Computed values

With r2SCAN, we obtain for LuTe₂ in C2/m, no. 12 an energy of formation of -1.25 eV/atom. Calculations on RuSi₂Se₂ in P2₁/c, no. 14 with r2SCAN yield an electronic permittivity by r2SCAN of 16.64. With G0W0 from r²SCAN, we obtain for Rh₄Si₃As in Cmc2₁, no. 36 (start: r²SCAN) a lifetime of electrons at 2 eV by G0W0 of 9.9 fs, an inelastic mean free path of electrons at 2 eV by G0W0 of 3.9 nm, a lifetime of holes at 2 eV by G0W0 of 7.5 fs, an inelastic mean free path of holes at 2 eV by G0W0 of 1.3 nm and an inelastic mean free path of electrons at 5 eV by G0W0 of 1.1 nm. With HSE06, we obtain for SnHfO₃ in R3m, no. 160 a static permittivity of 21.0. With r2SCAN, we obtain for Ga₁₃O₆Se₉ in C2, no. 5 a calculated band gap of 1.54 eV. With DD-r²SCANH with spin-orbit coupling, we obtain for Ba2Zn2BrF7 in P21/m an excess of the least direct gap over the band gap by DD-r2SCANH of 0.04 eV. Calculations on a (011̄2) slab of B₆TeO₁₂ in R3̄, no. 148 with r2SCAN yield a surface energy of 0.13 J/m2. With r2SCAN, we obtain for Pb₂In₅Ca in P4/mmm, no. 123 a calculated band gap of 0.00 eV. When CuS (P63/mmc) is measured, the volume is 17.01 Å³/atom (diffraction). With r2SCAN, we obtain for CuS (copper(II) sulfide) in F4̄3m, no. 216 a volume of 17.2 Å³/atom. Calculations on ZrHfN₂ in P4/mmm, no. 123 with r²SCAN with the coupling to phonons yield a Sommerfeld coefficient γ in r2SCAN of 5.51 mJ/(mol K²). With r2SCAN, we obtain for SnGe2O6 in P42/mnm a density of 6.51 g/cm³, an energy above competing phases of 36 meV/atom and a cohesive energy of 4.92 eV/atom. Calculations on BiMg₂BaSb in P2/m, no. 10 with r2SCAN yield a density of 5.14 g/cm³, an energy above competing phases of 2 meV/atom and a cohesive energy of 2.93 eV/atom. Calculations on SrCaO₄ in C2, no. 5 (gap: G0W0) with derived from HSE06, and from the Bethe-Salpeter equation (on r²SCAN's bands, from G0W0's gap), with any spin-orbit correction yield a photon energy of the first bright exciton, with its try's spin-orbit shift of 5.93 eV. Calculations on SnNH₃ICl in P1, no. 1 with r²SCAN+rVV10 yield a density of 3.56 g/cm³, an energy above competing phases of 2 meV/atom and a cohesive energy of 3.19 eV/atom. As measured, RhTe2 (Pa-3) has a volume of 22.27 Å³/atom (diffraction). With vdW-DF-cx, we obtain for RhTe₂ (rhodium ditelluride) in Pnnm, no. 58 a volume of 23.7 Å³/atom. Calculations on SnBaP₂S₆ in P2₁, no. 4 with r2SCAN yield a density of 3.33 g/cm³, an energy above competing phases of 8 meV/atom and a cohesive energy of 3.87 eV/atom. Calculations on Sr₂OI₂ in Ibam, no. 72 with r²SCAN, averaged at 300 K, over all directions yield a mean hole mass of 1.45 mₑ. With r2SCAN, we obtain for Zn₂Y₃N₄ in R3̄m, no. 166 a density of 6.27 g/cm³, an energy above competing phases of 130 meV/atom, a cohesive energy of 5.03 eV/atom and a states at Fermi level of 0.13 per eV per atom. Calculations on tetragonal magnesium manganite with r²SCAN+U yield a density of 4.30 g/cm³ and an energy above competing phases of -5 meV/atom. With Boltzmann equation in the hybrid HSE06, we obtain for KNaEuNbO5 in P4/nmm (remark: without scattering by spins) a ratio of the lattice thermal conductivity in HSE06 at 300 K in the best direction to that in the worst of 1.5, a lattice thermal conductivity in HSE06 at 300 K in the worst direction of 2.17 W/(m K) and a mean lattice thermal conductivity at 300 K by the Boltzmann equation in HSE06 of 2.94 W/(m K). Calculations on V₂PdSe₆ in C2/m, no. 12 with r²SCAN+rVV10 yield a net moment of 0.00 μB/atom. Calculations on RhNaGeO₄ in P2₁/m, no. 11 (temperature: 300) with r2SCAN yield a lattice thermal conductivity in its best direction at 300 K by the Boltzmann equation in r2SCAN of 18.10 W/(m K), a mean lattice thermal conductivity with one isotope of each element at 300 K by the Boltzmann equation in r2SCAN of 12.29 W/(m K), a share of the heat-carrying phonons' scattering that is by four-phonon collisions at 300 K by the Boltzmann equation in r2SCAN of 14.6 %, a free path beyond which half of the heat is carried at 300 K by the Boltzmann equation in r2SCAN of 27.2 nm, a lattice thermal conductivity along a at 300 K by the Boltzmann equation in r2SCAN of 18.09 W/(m K) and a lattice thermal conductivity along b at 300 K by the Boltzmann equation in r2SCAN of 15.67 W/(m K). With r2SCAN, we obtain for Sn₂CdCu₅Te₄Se₄ in P4̄2m, no. 111 a logarithmic mean energy of the phonons that couple in r2SCAN of 8.8 meV and a product of λ and the phonons' mean square energy in r2SCAN of 24 meV². Calculations on CdMg₄Se₅ in P3m1, no. 156 with r²SCAN+rVV10 yield a shear modulus of 16 GPa and a Young's modulus of 44 GPa.